{"compound": "Cu2NbSi", "space_group": "Cmcm, #63", "method": "DFT (LDA)", "bulk modulus K [GPa]": 203}
{"compound": "Sr2Pt2In", "space_group": "C2/c", "method": "r²SCAN+rVV10", "bulk modulus K [GPa]": 71}
{"compound": "Cu2InGaS4", "space_group": "I-4, #82", "method": "r²SCAN+rVV10", "bulk modulus K [GPa]": 83}
{"compound": "RbBiS2", "space_group": "R-3m, #166", "method": "r²SCAN+rVV10", "bulk modulus K [GPa]": 44}
{"compound": "La3AlSe6", "space_group": "Cmc21", "method": "DFT-r2SCAN", "bulk modulus K [GPa]": 52}
{"compound": "YPt", "space_group": "P6_3/mmc, #194", "method": "DFT-r2SCAN", "bulk modulus K [GPa]": 107}
{"compound": "CrMo7S14", "space_group": "R3", "method": "r²SCAN+rVV10", "bulk modulus K [GPa]": 58}
{"compound": "ZrOsTe", "space_group": "F-43m, #216", "method": "DFT-r2SCAN", "bulk modulus K [GPa]": 161}
{"compound": "SrGeO3", "space_group": "P-1, #2", "method": "DFT-r2SCAN", "bulk modulus K [GPa]": 80, "observed": "SrGeO3 (Pm-3m): bulk modulus 194 GPa (powder X-ray diffraction in a diamond anvil cell)"}
{"compound": "Li23Zr12N23", "space_group": "R3, #146", "method": "DFT-r2SCAN", "bulk modulus K [GPa]": 137}
{"compound": "NaGaGe", "space_group": "P4/nmm, #129", "method": "r²SCAN+rVV10", "bulk modulus K [GPa]": 40}
{"compound": "CuAs2O4", "space_group": "P4_2/mbc, #135", "method": "r²SCAN+U", "bulk modulus K [GPa]": 38}
{"compound": "K3NaMgCl6", "space_group": "R-3c, #167", "method": "r²SCAN+rVV10", "bulk modulus K [GPa]": 24}
{"compound": "LaSc3Ge2", "space_group": "P4/nmm", "method": "DFT-r2SCAN", "bulk modulus K [GPa]": 69}
{"compound": "TaMnAl6", "space_group": "P4/mmm, #123", "method": "DFT-r2SCAN", "bulk modulus K [GPa]": 123}
{"compound": "Li3Sr2SbO6", "space_group": "Fddd, #70", "method": "DFT-r2SCAN", "bulk modulus K [GPa]": 77}
{"compound": "Ti10Mo6N15", "space_group": "Im-3m, #229", "method": "DFT-r2SCAN", "bulk modulus K [GPa]": 318}
{"compound": "Na3Pd13Si2", "space_group": "P4/mmm, #123", "method": "DFT-r2SCAN", "bulk modulus K [GPa]": 123}
{"compound": "La5IrAs4", "space_group": "I4/m, #87", "method": "r²SCAN+rVV10", "bulk modulus K [GPa]": 75}
{"compound": "Cd30SnSe21S11", "space_group": "Cm, #8", "method": "DFT-r2SCAN", "bulk modulus K [GPa]": 49}
{"compound": "laitakarite (Bi4Se2S)", "method": "r²SCAN+rVV10", "bulk modulus K [GPa]": 38}
{"compound": "ordered Mg0.5Cd0.5Te", "space_group": "P-4m2, #115", "method": "r²SCAN+rVV10", "bulk modulus K [GPa]": 19}
{"compound": "LiMgPtGa", "space_group": "P63mc", "method": "r²SCAN+rVV10", "bulk modulus K [GPa]": 84}
{"compound": "Y2NiSn6", "space_group": "Cmmm, #65", "method": "DFT-r2SCAN", "bulk modulus K [GPa]": 69}